Computed values

Within r²SCAN, SnTaNbO6 in Cm (remark: signs depend on the cell's orientation) is found to have a SHG coefficient d31 of 3.89 pm/V, a SHG coefficient d12 of -2.64 pm/V, a SHG coefficient d33 of 1.17 pm/V, a SHG coefficient d11 of 0.92 pm/V, a SHG coefficient d32 of 0.20 pm/V and a SHG coefficient d13 of 0.15 pm/V.
Within r2SCAN+rVV10, germanium diphosphide (GeP2) in Pbam is found to have a percentage lattice strain Δa/a at 1% volume dilatation of 0.54, a percentage b-axis strain at 1% volumetric strain of 0.43 and a per cent change in c-axis length for a unit-cell volume change of 1 per cent of 0.03.
Within HSE06 + spin-orbit coupling, electrons in BaLaCuSeS2 in Cmcm is found to have a thermopower at 600 K for a doping level of 1e+18 cm⁻³ of -526 μV/K, a thermopower at 600 K for a doping level of 1e+19 cm⁻³ of -329 μV/K and a thermopower at 600 K for a doping level of 1e+20 cm⁻³ of -148 μV/K.
Ag2(NH3)4SO4 in P-42_1c was studied in r2SCAN+rVV10, where its upper limit of the phonon spectrum equals 3462 cm⁻¹, its average phonon frequency equals 1133 cm⁻¹, its θ_D (from mean phonon frequency) equals 2173 K, its largest phonon band gap equals 1584 cm⁻¹, its E_ZPE equals 210.6 meV atom⁻¹ and its c_v at 298 K equals 0.693 J/g·K.
Within HSE06, holes in the valence band of Sc2(SeO3)2(SeO4) in P2_1/c (remark: The holes are so heavy that they may hop rather than move in bands, which the calculation assumes) is found to have a maximum power factor divided by relaxation time at room temperature of 6.7 ×10¹⁰ W/(m K² s), a maximum power factor divided by relaxation time at 600 K of 7.0 ×10¹⁰ W/(m K² s) and a maximum power factor divided by relaxation time at 900 K of 6.6 ×10¹⁰ W/(m K² s).
CdAlBiTe in R3m was studied in r2SCAN+rVV10, where its average phonon frequency of the Cd atoms equals 95 cm⁻¹, its average phonon frequency of the Al atoms equals 261 cm⁻¹, its average phonon frequency of the Bi atoms equals 81 cm⁻¹ and its average phonon frequency of the Te atoms equals 108 cm⁻¹.
Within r²SCAN, PdTiTeO6 in P-31c is found to have an rms atomic displacement of palladium per Cartesian direction at 0 K of 0.035 Å, an rms atomic displacement of titanium per Cartesian direction at 0 K of 0.041 Å, an rms atomic displacement of tellurium per Cartesian direction at 0 K of 0.030 Å and an rms atomic displacement of oxygen per Cartesian direction at 0 K of 0.054 Å.
Within HSE06 + spin-orbit coupling, electrons in HfP2S6 in Fdd2 is found to have a maximum power factor divided by relaxation time at room temperature of 9.4 ×10¹⁰ W/(m K² s), a maximum power factor divided by relaxation time at 600 K of 13 ×10¹⁰ W/(m K² s) and a maximum power factor divided by relaxation time at 900 K of 13 ×10¹⁰ W/(m K² s).
Within HSE06, cesium metaborate (CsBO2) in R-3c is found to have a clamped-ion dielectric permittivity ε(∞) of 2.43, an index of refraction of 1.56, a Δn of 0.088, a sub-gap reflectivity R of 0.048 and an optical polarizability of 5.83 Å³ per formula unit.
Within PBEsol + spin-orbit coupling, ScOsGe in P-62m is found to have a superconducting pairing gap of 0.024 meV, a London penetration depth λ_L of 95 nm, a coherence length of 2200 nm, a renormalized Sommerfeld coefficient γ_0(1 + λ_ep) of 2.9 mJ/(K² mol of formula units), a DOS at E_F summed over both spin channels of 0.30 per eV per atom and an unscreened plasma energy ħω_pl of 2.4 eV.
ordered BeTe0.5Se0.5 in P-4m2 (600 K) was studied in r²SCAN, where its lattice thermal conductivity κ_L in the a direction equals 23 W m⁻¹ K⁻¹, its lattice thermal conductivity along the b axis equals 23 W m⁻¹ K⁻¹ and its lattice part of the thermal conductivity along c equals 17 W m⁻¹ K⁻¹.
Within HSE06, Sc2Se2S in C2/m is found to have a clamped-ion dielectric permittivity ε(∞) of 7.29, an index of refraction of 2.70, a Δn of 0.108, a sub-gap reflectivity R of 0.211 and an optical polarizability of 18.7 Å³ per formula unit.
Within r2SCAN+rVV10, Ca6ZrSe8 in Fm-3m (600 K) is found to have a median free path of the heat carriers of 12 nm, a median speed of heat-carrying phonons of 2.2 km s⁻¹ and a median heat-carrier lifetime of 5.3 ps.
Within r2SCAN+U, spinel zinc cobaltite is found to have a total (electronic + ionic) dielectric constant of 8.9.
Within r2SCAN+rVV10, CrP2S6 in R3 (600 K) is found to have a cubic-to-harmonic force ratio in percent at classical thermal displacements of 25, a four-phonon scattering as a percentage of all scattering of heat-carrying phonons of 10 and a percentage contribution of tunneling to thermal conductivity of 3.
Within r²SCAN, CaPtF6 in R-3 is found to have an upper limit of the phonon spectrum of 648 cm⁻¹, a highest Γ-point LO phonon wavenumber of 648 cm⁻¹, an average phonon frequency of 290 cm⁻¹, a θ_D (from mean phonon frequency) of 557 K, a largest phonon band gap of 218 cm⁻¹ and an E_ZPE of 54.0 meV atom⁻¹.
Within r²SCAN, BaB4S7 in Pmn2_1 (600 K) is found to have an a-axis κ_ph within one 100 nm crystallite of 1.6 W m⁻¹ K⁻¹, a lattice thermal conductivity along the b axis within a single 100 nm grain of 2.5 W m⁻¹ K⁻¹ and an intragrain lattice thermal conductivity along c for a grain size of 100 nm of 2.5 W m⁻¹ K⁻¹.
Holes in the valence band of beta-silver gallium oxide was studied in HSE06 + spin-orbit coupling (remark: The holes are so heavy that they may hop rather than move in bands, which the calculation assumes), where its thermopower at 600 K for a doping level of 1e+18 cm⁻³ equals 846 μV/K, its thermopower at 600 K for a doping level of 1e+19 cm⁻³ equals 648 μV/K, its thermopower at 600 K for a doping level of 1e+20 cm⁻³ equals 449 μV/K and its thermopower at 600 K for a doping level of 1e+21 cm⁻³ equals 252 μV/K.
Within r2SCAN+rVV10, Rb3I2Cl in P-3m1 is found to have an rms atomic displacement of rubidium per Cartesian direction at 0 K of 0.058 Å, an rms atomic displacement of iodine per Cartesian direction at 0 K of 0.053 Å and an rms atomic displacement of chlorine per Cartesian direction at 0 K of 0.071 Å.
Within r²SCAN, rhodium germanide (RhGe) in Pnma is found to have an ω_p (E ∥ a) of 2.5 eV, a plasma frequency along the b axis of 5.8 eV and a plasma energy along the c axis of 3.5 eV.
Ta12MoO33 in C2 was studied in r²SCAN, where its largest longitudinal piezoelectric stress constant equals 0.04 C m⁻², its highest longitudinal piezoelectric charge constant d equals 0.3 pC/N, its maximum shear piezoelectric coefficient d equals 0.7 pC/N, its abs(d_h) equals 0.0 pC/N, its maximum longitudinal g coefficient equals 1.3 mV m/N and its max. thickness-mode k² equals 0.0 %.
Within r2SCAN+U, CrMoO3 in R-3 is found to have an rms atomic displacement of chromium per Cartesian direction at 0 K of 0.035 Å, an rms atomic displacement of molybdenum per Cartesian direction at 0 K of 0.031 Å and an rms atomic displacement of oxygen per Cartesian direction at 0 K of 0.050 Å.
foordite (tin niobate) was studied in r²SCAN, where its orientation-averaged linear expansion coefficient α(300 K) equals 5.7 ppm/K, its linear thermal expansivity α averaged over the range 300–1000 K equals 6.7 ppm/K, its coefficient of thermal expansion at room temperature in the full quasiharmonic approximation equals 6.0 ppm/K, its thermodynamic Gruneisen parameter (300 K) equals 0.73, its thermal pressure coefficient γ_V at room temperature equals 1.8 MPa/K and its zero-point lattice expansion ΔV/V equals 0.50 % of volume.
Ta2S in Pbcm was studied in r²SCAN, where its atomic volume equals 17.6 A^3/atom. As measured, it has a volume of 17.35 Å³/atom (diffraction).